Task: estimate the r2SCAN result for Ra₄Nb₆O₁₃ in I4/mmm, No. 139.
Answer: magnetic moment per atom 0.0 μ_B/atom

Q: What does r2SCAN+U give for Mo₂O₃ in Pbcn, No. 60?
A: The largest site-resolved magnetic moment is 1.69 μ_B, the magnetic polarization J is 0.00 T and the E(lowest non-FM order) − E(FM) is -155 meV per magnetic atom.

Task: estimate the r2SCAN+rVV10 result for EuHg₄P₁₂Te in P6̄, No. 174 (remark: the magnetic order is undecided).
Answer: largest site-resolved magnetic moment 6.84 μ_B, magnetic polarization J 0.20 T, unsigned degree of spin polarisation at EF 73 % and E(lowest non-FM order) − E(FM) 0.0 meV per magnetic atom

Q: What does r2SCAN give for WP₃ in Pnma, No. 62?
A: The bulk modulus B is 161 GPa.

Q: What does r2SCAN give for Hf₁₀Ga₃Sn₂C₆ in P6̄m2, No. 187?
A: The E_f is -0.8 eV/atom.

Q: What does r2SCAN+D4 give for the (001) surface of Hf3TiPo2 in P4mm?
A: The surface formation energy is 0.1 J m-2.

Task: estimate the an estimate of Ce³⁺'s light (PBEsol ΔSCF and a learned potential's force constants, scaled to measurement) result for Li₂CaMgAl₂N₄ in P1̄, No. 2.
Answer: estimated Ce³⁺ 5d–4f photoluminescence (PL) energy 1.76 eV

Task: estimate the r2SCAN result for CuMo₂O₆ in P1̄, No. 2.
Answer: shear modulus μ 44 GPa and elastic modulus 115 GPa

Q: What does a fit to the RPA's screening (on r2SCAN's bands) give for CsCdAs in P6₃/mmc, No. 194?
A: The inverse screening length is 1.08 Å⁻¹.

Task: estimate the r2SCAN result for the IrAs₂(011) surface in P2/c, No. 13.
Answer: WF 5.0 eV

Q: What does r2SCAN give for the CuMnS₂(100) surface in Cm, No. 8?
A: The surface formation energy is 0.5 J m-2.

Q: What does r2SCAN+rVV10 give for the Y₅Ge₃(112̄2) surface in P6₃/mcm, No. 193?
A: The surface formation energy is 1.4 J m-2.

Q: What does r2SCANh give for Ti₃B₈O₆N₈ in P3̄, No. 147?
A: The E_f is -2.0 eV/atom.

Task: estimate the HSE06 result for Co₇AuAs₁₆O₄₈ in C2/m, No. 12 (remark: the magnetic order is undecided).
Answer: magnetic moment per atom 0.0 μ_B/atom

Task: estimate the r2SCAN+U result for Mn2Cr5SbO12 in P-3m1.
Answer: calculated Eg^dir 1.88 eV

Task: estimate the r2SCAN+rVV10 result for the Ba₂Pt(101) surface in Pnma, No. 62.
Answer: surface formation energy 0.4 J m-2

Task: estimate the r2SCAN result for ordered LiY₇Sn₀.₅Si₇.₅ in Pmm2, No. 25.
Answer: D_calc 4.30 g/cm3, energy relative to competing phases 27 meV/atom and DOS(EF) 0.42 per eV per atom

Task: estimate the r2SCAN with independent particles and HSE06's gap, where absorption reaches 1 per μm result for Al₂Si₂B₂O₅N₂(PO₄)(OH) in P1, No. 1 (gap: HSE06, wavelength: 589, thickness: 500) (remark: by direct transitions alone, 1.15 eV above the indirect gap).
Answer: photon energy at which the absorption coefficient reaches 1 μm⁻¹ 6.00 eV

Task: estimate the PBEsol result for MgPt₃In₅Te in Fmm2, No. 42.
Answer: E_f -0.4 eV/atom

Task: estimate the HSE06 result for Li₅V₄O₁₂F in P2₁/c, No. 14.
Answer: calculated bandgap energy 4.0 eV

Q: What does r2SCAN give for Ag₄MoTeO₈ in F4̄3m, No. 216?
A: The D_calc is 6.39 g/cm3 and the cohesive energy per atom is 3.95 eV/atom.

Q: What does r2SCAN give for FeTa2O6 in P42/mnm?
A: The mean atomic volume is 12 A^3/atom.
Measurements on it find a volume of 11.58 Å³/atom (diffraction).

Task: estimate the r2SCAN result for YMgAu2Sn2 in P-4m2.
Answer: magnetic moment per atom 0.0 μ_B/atom

Q: What does r2SCAN+rVV10 give for Bi₂Cd₃OF₁₀ in R3̄m, No. 166?
A: The calculated bandgap energy is 3.0 eV.